formula	symmetry	system	functional	remark	result	measured
AlCuNi$_{2}$	No. 119	-	EAM (force field)	-	C$_{44}$ 54.88 GPa; Poisson's ratio from the Hill-averaged bulk and shear moduli 0.316	-
Sr$_{4}$BaO$_{5}$	No. 12	(010) face, t$_{film}$ = 3.7 Å	DFT (LDA)	-	calculated band gap E$_{g}$ 2.58 eV	-
calcite-type FeBO3	R-3c	neutral O interstitial, 40-atom cell	mTASK	-	net spin magnetisation per cell 0.000 Bohr magnetons; maximum site-projected spin moment 4.318 Bohr magnetons	-
Pd2Ni6N	Fm-3m	-	DFT (r2SCAN)	-	mean atomic volume 11.0 Å^3/atom	-
L12 Ni$_{3}$Ti	No. 221	-	MACE-MPA-0 (machine-learned potential)	-	mean atomic volume 11.8 Å^3/atom	Ni3Ti (P63/mmc): volume 11.67 Å³/atom (diffraction)
Ag2CuSiS4	I-4	Co substituting for Cu, 1 in 4	DFT (r2SCAN)	doubtful: it includes the strain energy of another functional's geometry	ΔE$_{sub}$ -0.54 eV	-
V$_{6}$Ni$_{6}$O$_{20}$Cl	No. 5	-	DFT (r2SCAN)	-	maximum site-projected spin moment 1.675 Bohr magnetons	-
AgNaN$_{2}$O$_{4}$	No. 43	(010) face, t$_{film}$ = 8.3 Å	DFT (r2SCAN)	-	electron affinity (EA) 4.15 eV	-
AlSiCN	No. 156	vanadium atom occupying a Si lattice site, 1-in-18 replacement	M06-SX	doubtful	calculated maximum bandgap in the neighbourhood of the Fermi energy 1.618 eV	-
RhSn	P63/mmc	(10-10) surface, 10.1 Å film	hybrid DFT (HSE06)	doubtful	DOS within ~0.2 eV of E$_{F}$ 0.253 states/eV per atom	-
super-Cmcm InSb	-	S$_{Sb}$ (6-fold site), 1-in-12 replacement	PET-OMAD-S (machine-learned potential)	-	ΔE$_{sub}$ -0.74 eV	-
AlPt$_{3}$	No. 127	Sb$_{Al}$, 1-in-8 replacement	DFT (r2SCAN)	-	a 5.516 Å; cell length c 7.878 Å; relative variation of the volume per atom 1.592 %	-
Ni$_{3}$GeSi$_{2}$	No. 11	neutral v$_{Ge}$, 24 atoms per supercell, pure elements as reference	DFT (LDA)	doubtful: it includes the strain energy of another functional's geometry	E$_{form}$ 1.50 eV	-
AlIn$_{5}$N$_{2}$As$_{4}$	No. 156	Sn$_{As}$ (site 1 of 4), 1-in-12 replacement	DFT (PBEsol)	-	DOS within ~0.4 eV of E$_{F}$ 0.148 states/eV per atom	-
Mo$_{2}$Nb$_{2}$Zr	No. 63	-	r2SCAN+rVV10	-	calculated band gap E$_{g}$ 0.00 eV	-
KGeTe3	P-1	(001) surface, 13.0 Å film	HSEsol+SOC	doubtful: it includes the strain energy of another functional's geometry	specific surface energy 0.25 J/m2	-
Sr2SnP2	Cmc21	-	DFT (PBEsol)	-	electron effective mass m* 0.30 mₑ	-
CoS$_{2}$O$_{6}$F$_{2}$	No. 147	two-dimensional crystal, 1L	HISS	-	ionization energy 9.06 eV	-
Pt$_{2}$Ge	No. 157	-	rev-vdW-DF2	-	DOS within ~0.4 eV of E$_{F}$ 0.222 states/eV per atom	-
ilmenite-type ZnSiO$_{3}$	No. 148	-	rigid-ion Morse (force field)	-	Hill shear modulus 80.91 GPa; Young's modulus (Voigt–Reuss–Hill average) 213.8 GPa; C$_{11}$ 378.6 GPa; C$_{12}$ 166.1 GPa; C$_{13}$ 83.59 GPa; C$_{33}$ 376.6 GPa	-
CoCrTe$_{2}$Br$_{2}$	No. 2	-	TASK	-	maximum site-projected spin moment 3.641 Bohr magnetons	-
ZnAuTi$_{4}$C$_{2}$	No. 187	-	PET-OMAD-S (machine-learned potential)	-	mean atomic volume 13.4 Å^3/atom	-
Al$_{15}$Ag$_{2}$NiCo$_{3}$	No. 8	-	PBEsol+DMFT	-	largest lasting magnetic moment of any d shell in the paramagnetic regime 0.345 Bohr magnetons; largest unscreened (instantaneous) d-shell local moment 1.386 Bohr magnetons; quasiparticle mass enhancement factor m*/m$_{b}$ 1.457	-
Ag$_{2}$MgSiSSe$_{3}$	No. 8	-	SevenNet-0+D3(BJ) (machine-learned potential)	-	formation enthalpy -0.52 eV atom⁻¹	-
Sn$_{2}$AuNi	No. 59	(100) face, t$_{film}$ = 3.8 Å	DFT (r2SCAN)	-	vacuum work function 4.57 eV	-
PbAt$_{2}$	No. 12	-	DFT (LDA)	-	calculated maximum bandgap in the neighbourhood of the Fermi energy 1.299 eV; calculated E$_{LUMO}$ − E$_{HOMO}$ 1.299 eV	-
Sc$_{6}$Ge$_{2}$N	No. 225	-	hybrid DFT (HSE06)	-	calculated band gap E$_{g}$ 0.00 eV	-
TiIrAl2	I-4m2	(100) surface, 11.7 Å film	DFT (r2SCAN)	-	DOS within ~0.2 eV of E$_{F}$ 0.479 states/eV per atom	-
AuCuRb$_{2}$Cl$_{2}$Br$_{4}$	No. 139	-	DFT (r2SCAN)	-	mean atomic volume 30.1 Å^3/atom	-
V$_{5}$Se$_{4}$	No. 87	(110) face, t$_{film}$ = 19.5 Å	hybrid DFT (HSE06)	-	calculated band gap E$_{g}$ 0.00 eV	-
PtSn$_{2}$S$_{5}$Se	No. 8	-	r2SCAN+D3(BJ)	-	formation enthalpy -0.57 eV atom⁻¹	-
Zr5Ga2Sb	Fmmm	Ge substituting for Sb, 1 in 4	hybrid DFT (HSE06)	-	ΔE$_{sub}$ 0.49 eV	-